Calculated properties

DFT (r2SCAN) gives delafossite AgAlO2 in R-3m (-1.5% uniaxial strain along [1-100]) a volume of 10.9 A^3/atom. As measured, unstrained AgAlO2 (P63/mmc) has a volume of 11.09 Å³/atom (diffraction). DFT-PBEsol gives VNb2 in I4/mmm (remark: without LO-TO splitting) a highest phonon wavenumber at q = 0 (without LO–TO splitting) of 205 cm⁻¹. SCAN+rVV10 predicts that Lu3InS6 in R3 has a volume of 22.9 A^3/atom. DFT-PBEsol predicts that Mg6NiPtPd4 in I4/mmm (+1.6% uniaxial strain along [001]) has an average DOS within approximately ±0.4 eV of the Fermi level of 0.291 states/eV per atom, an E(ε) − E(0) of 0.833 meV atom⁻¹ and a tension-positive uniaxial stress of 1.085 GPa. r²SCAN+D3(BJ) predicts that white P in P-1 (at 1 GPa) has a lowest zone-center optical phonon frequency (negative if imaginary) of 25.80 cm⁻¹. LDA (VWN) predicts that LaYAl2 in P4/mmm (remark: doubtful) has an average Fermi velocity of 4.238 10⁵ m/s. DFT-PBEsol gives In3AlN4 in P-43m (+1% biaxial strain in the (001) plane) a calculated lowest direct band-gap energy E_dir of 0.436 eV. DFT (r2SCAN) predicts that HfTi2PtAu2Al3 in Amm2 has an E_form of -0.75 eV/atom. MS-PBEl gives TaTi2AlB8 in P6/mmm an average DOS within approximately ±0.4 eV of the Fermi level of 0.205 states/eV per atom. PET-OMat-S (machine-learned potential) predicts that Ga3P2Sb in Imm2 has a volume of 23.6 A^3/atom. DFT (r2SCAN) gives ordered Ta0.5Nb0.5P in Pmm2 (-0.75% biaxial strain in the (010) plane) a calculated E_gap of 0.00 eV. DFT-PBEsol predicts that Lu3GaO6 in Cmc21 (at 12 GPa) has a lowest zone-center optical phonon frequency (negative if imaginary) of 77.51 cm⁻¹, a mean high-frequency relative permittivity of 4.382 and an isotropically averaged refractive index n(λ → ∞) of 2.093.